[r²SCAN] Ca2MgTe3 [Immm]: lattice constant a = 4.393 Å, lattice constant b = 6.294 Å, lattice constant c = 13.22 Å, density = 4.426 g/cm³, mean distance to the nearest neighbour = 3.068 Å, mean distance from Te to its 6 nearest neighbours = 3.125 Å
[r²SCAN] InAl2N3 [I-4m2], +1% biaxial strain in the (001) plane: lattice constant a = 3.260 Å, lattice constant c = 13.61 Å, density = 4.840 g/cm³, mean distance to the nearest neighbour = 1.951 Å, shortest distance from In to its first shell of neighbours = 2.140 Å, longest distance from In to its first shell of neighbours = 2.140 Å
[r²SCAN] Ta2CoAl3 [R-3m]: lattice constant a = 5.062 Å, lattice constant c = 11.78 Å, density = 9.560 g/cm³, mean distance to the nearest neighbour = 2.592 Å, shortest distance from Ta to its first shell of neighbours = 2.881 Å, longest distance from Ta to its first shell of neighbours = 3.101 Å
[r²SCAN] Mg3FeO4 [Pm-3m] (remark: not the ground state): lattice constant a = 4.232 Å, density = 4.223 g/cm³, mean distance to the nearest neighbour = 2.116 Å
[GGA-PBEsol] InGaAl2N3As [Pm]: lattice constant a = 5.649 Å, lattice constant b = 3.307 Å, lattice constant c = 6.090 Å, density = 5.193 g/cm³, mean distance to the nearest neighbour = 2.038 Å, β of the conventional cell = 92.59 °
[r²SCAN] Zr2Ti2PbSb [I4mm]: lattice constant a = 4.008 Å, lattice constant c = 15.77 Å, density = 7.963 g/cm³, mean distance to the nearest neighbour = 2.881 Å
[HSE] Ba5Ta4O15 [P-3m1], -0.8% uniaxial strain along [1-100]: lattice constant a = 5.759 Å, lattice constant c = 11.89 Å, density = 7.987 g/cm³, mean distance to the nearest neighbour = 2.087 Å, shortest distance from Ta to its first shell of neighbours = 1.845 Å, longest distance from Ta to its first shell of neighbours = 2.075 Å [measured: unstrained Ba5Ta4O15 (Ba5Ta4O15 type, P-3m1): a = 5.79, c = 11.75 Å]
[r²SCAN] Cs2Na2TiTe4 [C222]: lattice constant a = 7.251 Å, lattice constant b = 15.04 Å, lattice constant c = 7.144 Å, density = 3.709 g/cm³, mean distance to the nearest neighbour = 3.021 Å, mean distance from Cs to its 14 nearest neighbours = 4.362 Å
[r²SCAN] Sc3Ir2Sn3 [P-62m]: lattice constant a = 7.507 Å, lattice constant c = 3.243 Å, density = 9.186 g/cm³, mean distance to the nearest neighbour = 2.822 Å
[r²SCAN] Ba3Zn [P4/mmm]: lattice constant a = 4.192 Å, lattice constant c = 11.22 Å, density = 4.022 g/cm³, mean distance to the nearest neighbour = 3.688 Å, mean distance from Ba to its 12 nearest neighbours = 4.237 Å
[r²SCAN] LaCoAl5 [P4/mmm], at a pressure of 1.5 GPa: lattice constant a = 4.256 Å, lattice constant c = 7.015 Å, density = 4.349 g/cm³, mean distance to the nearest neighbour = 2.632 Å, shortest distance from Co to its first shell of neighbours = 2.482 Å, longest distance from Co to its first shell of neighbours = 2.482 Å
[r²SCAN] Hg3In3As2PSe3 [Cm], +4.5% biaxial strain in the (010) plane: lattice constant a = 7.790 Å, lattice constant b = 12.49 Å, lattice constant c = 7.854 Å, density = 6.280 g/cm³, mean distance to the nearest neighbour = 2.624 Å, shortest distance from P to its first shell of neighbours = 2.532 Å
[r²SCAN] Cu2Al2SeSTe2 [C2]: lattice constant a = 12.69 Å, lattice constant b = 5.762 Å, lattice constant c = 5.756 Å, density = 4.833 g/cm³, mean distance to the nearest neighbour = 2.391 Å, β of the conventional cell = 116.6 °
[HSE] Ti4Ni4In2BiSb [I-4], -1% biaxial strain parallel to (001): lattice constant a = 5.854 Å, lattice constant c = 11.94 Å, density = 8.007 g/cm³, mean distance to the nearest neighbour = 2.527 Å, shortest distance from Ti to its first shell of neighbours = 2.498 Å, longest distance from Ti to its first shell of neighbours = 3.058 Å
[r²SCAN] alpha-cristobalite GeO2: lattice constant a = 4.983 Å, lattice constant c = 7.114 Å, density = 3.935 g/cm³, mean distance to the nearest neighbour = 1.744 Å, shortest distance from O to its first shell of neighbours = 1.744 Å, longest distance from O to its first shell of neighbours = 1.746 Å [measured: a = 4.99, c = 7.06 Å (α-cristobalite type); GeO2 (α): density = 6.239 g/cm³]
[r²SCAN] SrAuCuSi2 [I-4m2], uniaxial [001] strain of +0.8%: lattice constant a = 4.272 Å, lattice constant c = 10.20 Å, density = 7.214 g/cm³, mean distance to the nearest neighbour = 2.626 Å, shortest distance from Sr to its first shell of neighbours = 3.254 Å, longest distance from Sr to its first shell of neighbours = 3.326 Å
[r²SCAN] LaY2LuO6 [P3m1], -1.5% biaxial strain parallel to (0001): lattice constant a = 3.654 Å, lattice constant c = 11.98 Å, density = 7.042 g/cm³, mean distance to the nearest neighbour = 2.278 Å, shortest distance from O to its first shell of neighbours = 2.186 Å, longest distance from O to its first shell of neighbours = 3.209 Å
[r²SCAN] YTiIr2Al [I-4m2]: lattice constant a = 4.020 Å, lattice constant c = 11.39 Å, density = 9.886 g/cm³, mean distance to the nearest neighbour = 2.652 Å
[r²SCAN] PtNi2 [Cmcm]: lattice constant a = 3.612 Å, lattice constant b = 11.03 Å, lattice constant c = 3.704 Å, density = 14.07 g/cm³, mean distance to the nearest neighbour = 2.535 Å
[r²SCAN] VMoPd [P4/nmm]: lattice constant a = 3.117 Å, lattice constant c = 9.015 Å, density = 9.602 g/cm³, mean distance to the nearest neighbour = 2.614 Å
[r²SCAN] MnP-type PtGe, +3% biaxial strain parallel to (001): lattice constant a = 5.949 Å, lattice constant b = 3.829 Å, lattice constant c = 5.935 Å, density = 13.15 g/cm³, mean distance to the nearest neighbour = 2.489 Å, shortest distance from Pt to its first shell of neighbours = 2.489 Å [measured: PtGe (Pnma): a = 5.719, b = 3.697, c = 6.084 Å (diffraction, on the paper's own axes)]
[r²SCAN] LaPtAs [I41md], -1.5% biaxial strain parallel to (110): lattice constant a = 4.246 Å, lattice constant c = 14.93 Å, density = 10.10 g/cm³, mean distance to the nearest neighbour = 2.707 Å, shortest distance from La to its first shell of neighbours = 3.204 Å, longest distance from La to its first shell of neighbours = 3.296 Å
[r²SCAN] W4Si3Ge5 [Imm2]: lattice constant a = 4.643 Å, lattice constant b = 9.287 Å, lattice constant c = 8.036 Å, density = 11.34 g/cm³, mean distance to the nearest neighbour = 2.624 Å, shortest distance from Ge to its first shell of neighbours = 2.604 Å
[r²SCAN] TiTaAlC [P63mc]: lattice constant a = 3.057 Å, lattice constant c = 13.85 Å, density = 7.934 g/cm³, mean distance to the nearest neighbour = 2.311 Å, shortest distance from Al to another atom = 2.858 Å
[r²SCAN+rVV10] PdSe6Br2 [P-1]: lattice constant a = 4.368 Å, lattice constant b = 7.591 Å, lattice constant c = 8.022 Å, density = 5.117 g/cm³, mean distance to the nearest neighbour = 2.385 Å [measured: a = 4.395, b = 7.605, c = 7.992 Å (X-ray diffraction, on the paper's own axes)]
[GGA-PBEsol] MoCo3 [I4/mmm]: lattice constant a = 3.557 Å, lattice constant c = 7.100 Å, density = 10.09 g/cm³, mean distance to the nearest neighbour = 2.513 Å, mean distance from Mo to its 12 nearest neighbours = 2.513 Å
[r²SCAN] chalcopyrite ZnGeAs2 [I-42d], +3.6% biaxial strain parallel to (001): lattice constant a = 5.877 Å, lattice constant c = 10.82 Å, density = 5.115 g/cm³, mean distance to the nearest neighbour = 2.472 Å, shortest distance from Ge to its first shell of neighbours = 2.465 Å, longest distance from Ge to its first shell of neighbours = 2.465 Å [measured: unstrained ZnGeAs2 (chalcopyrite, I-42d): a = 5.672, c = 11.153 Å (298 K), density = 5.32 g/cm³]
[HSE] MgTe [F-43m]: lattice constant a = 6.463 Å, density = 3.737 g/cm³, mean distance to the nearest neighbour = 2.799 Å [measured: a = 6.42 Å (zincblende); MgTe (hexagonal, P63mc): density = 3.86 g/cm³]
[r²SCAN] KBiO2 [C2/c], +2% biaxial strain in the (010) plane: lattice constant a = 8.012 Å, lattice constant b = 7.801 Å, lattice constant c = 6.086 Å, density = 5.968 g/cm³, mean distance to the nearest neighbour = 2.257 Å, shortest distance from Bi to its first shell of neighbours = 2.089 Å [measured: KBiO2 (C2/c): a = 7.831, b = 7.909, c = 5.969 Å (single crystal, single-crystal diffraction, on the paper's own axes)]
[r²SCAN] Na3WO3F3 [R3]: lattice constant a = 5.591 Å, lattice constant c = 14.60 Å, density = 4.509 g/cm³, mean distance to the nearest neighbour = 2.026 Å, shortest distance from W to its first shell of neighbours = 1.771 Å, longest distance from W to its first shell of neighbours = 1.771 Å
[r²SCAN] Li2LuO6Cl [R-3], at a pressure of 8 GPa: lattice constant a = 4.769 Å, lattice constant c = 14.12 Å, density = 5.737 g/cm³, mean distance to the nearest neighbour = 1.750 Å, mean distance from the Cl site to its 6 nearest neighbours = 1.654 Å
[r²SCAN] YGaF6 [Fm-3m]: lattice constant a = 8.111 Å, density = 3.393 g/cm³, mean distance to the nearest neighbour = 1.921 Å